RbBiTe2 in P63/mmc by r²SCAN+SOC => atomic volume 39 Å³ per atom
In4Se3S in Pm-3m, -1.5% [111] uniaxial strain by PBEsol => atomic volume 24 Å³ per atom
Al5BN3P3 in Cm, 3 GPa by LAK => atomic volume 14 Å³ per atom
Ni2PAs in P-6m2 by BLYP => atomic volume 15 Å³ per atom
Ru2NiCu3 in P-3m1 by PBE => atomic volume 13 Å³ per atom
Ni3GaN in Pm-3m by LDA => atomic volume 10 Å³ per atom
Na2BaSi4 in Ima2 by PBE => atomic volume 26 Å³ per atom; vs experiment: volume 26.21 Å³/atom (296 K, diffraction)
Ba2SrTi3O9 in Amm2 by PBE => atomic volume 13 Å³ per atom
Fe3NiSb4 in P2/m by SevenNet-l3i5 (machine-learned potential) => atomic volume 17 Å³ per atom
MoTa2 in P-3m1 by PBE => atomic volume 17 Å³ per atom
Mg3CTe in Pm-3m, (001) biaxial strain, ε = -1.6% by PBEsol => atomic volume 17 Å³ per atom
In3Ga5TeSe7 in Cm, (100) biaxial strain, ε = +1.6% by PBE+D3(BJ) => atomic volume 28 Å³ per atom
Sr2TiNbO6 in P4/mmm, (110) biaxial strain, ε = -2.4% by MACE-MPA-0 (machine-learned potential) => atomic volume 13 Å³ per atom
perovskite-type rubidium niobate in Amm2 by PBEsol => atomic volume 13 Å³ per atom; vs experiment: volume 13.63 Å³/atom (300 K, diffraction)
TaReMo2P4 in Pmm2, (001) biaxial strain, ε = -2% by PET-MAD-S 1.6 (machine-learned potential) => atomic volume 14 Å³ per atom
FeNi2Ge in P4/mmm, (001) biaxial strain, ε = -2% by PBEsol (remark: not the ground state) => atomic volume 11 Å³ per atom
CoCuAl3 in P3m1, (11-20) biaxial strain, ε = -2% by CHGNet 0.3.0 (machine-learned potential) => atomic volume 14 Å³ per atom
CaGaN in P4/nmm by LDA => atomic volume 15 Å³ per atom; vs experiment: volume 16.05 Å³/atom (diffraction)
TaGeSi in I4mm, -2% [110] uniaxial strain by PET-OMat-S (machine-learned potential) => atomic volume 15 Å³ per atom
rutile TiO2 in P42/mnm, +3% biaxial strain in the (110) plane by Buckingham (force field) => atomic volume 11 Å³ per atom; vs experiment: unstrained TiO2 (P42/mnm): volume 10.41 Å³/atom (diffraction)
alpha-PbO2-type magnesium fluoride by PBEsol => atomic volume 11 Å³ per atom; vs experiment: MgF2 (P42/mnm): volume 10.73 Å³/atom (diffraction)
HgZnTe2 in R3m by MACE-MPA-0 (machine-learned potential) => atomic volume 33 Å³ per atom
FeNi4 in C2/m, +1.6% [100] uniaxial strain by EAM (force field) => atomic volume 11 Å³ per atom
WCr3O8 in Pm, -0.5% biaxial strain in the (001) plane by MACE-MPA-0 (machine-learned potential) => atomic volume 11 Å³ per atom